HSE06@PBE run on zinc-blende GeC (space group F-43m), -2.25% biaxial strain in the (110) plane finished: computed minimum direct band gap = 4.795 eV
MACE-MPA-0 (machine-learned potential) run on Hf5ZrN6 (space group P-6m2) finished: polycrystalline shear modulus in the Voigt-Reuss-Hill approximation = 148.9 GPa, modulus of elasticity (Hill average) = 375.8 GPa, C11 = 474.2 GPa, C12 = 157.6 GPa, C13 = 145.3 GPa, C33 = 526.9 GPa
MACE-MPA-0 (machine-learned potential) run on Y2Ni3PCl (space group R3m), -2% uniaxial strain along [0001] (remark: doubtful: it relaxed to a cell whose proportions differ from the given one's by over 8%) finished: E_strain = 0.769 meV atom⁻¹, uniaxial stress σ (positive in tension) = -0.741 GPa
PBE run on D03 Fe3Ga (space group Fm-3m) finished: electronic density of states near the Fermi level (within about 0.2 eV) = 0.991 states/eV per atom, average Fermi velocity = 2.589 10⁵ m/s, degree of spin polarisation around E_F = -45.97 %, highest spin magnetic moment among all atomic sites = 2.409 μ_B; vs measured: ordered moment = 2.5 μB (for Fe)
MACE-MPA-0 (machine-learned potential) run on NbOsO4 (space group Cmmm) finished: bulk modulus = 215 GPa
PET-MAD-S 1.6 (machine-learned potential) run on IrPtSi2 (space group P2_1/m), -0.75% biaxial strain in the (100) plane finished: average volume per atom = 14.6 Å³ per atom
PBE+U run on Na5NiF8 (space group C2/m) finished: average volume per atom = 14.6 Å³ per atom
r2SCANh run on Li2TaAsO6 (space group R-3), on the lattice of Li2TaNbO6 finished: computed band-gap energy = 3.24 eV
GFN1-xTB (tight binding) run on NbWSe4 (space group P-6m2), -1.5% uniaxial strain along [1-100] (remark: doubtful: it relaxed to a cell whose proportions differ from the given one's by over 8%) finished: electronic density of states near the Fermi level (within about 0.2 eV) = 0.769 states/eV per atom, E_strain = 1.398 meV atom⁻¹, uniaxial stress σ (positive in tension) = -1.705 GPa
SevenNet-0 (machine-learned potential) run on Cs2FI (space group P4/mbm) finished: formation energy per atom = -2.09 eV atom⁻¹
PBEsol run on Mg2AsI (space group R3m), -1.5% biaxial strain in the (0001) plane finished: lowest optical phonon frequency at Γ (imaginary shown as negative) = 37.71 cm⁻¹
revPBE run on HfMoCN (space group R3m) finished: electronic density of states near the Fermi level (within about 0.2 eV) = 0.513 states/eV per atom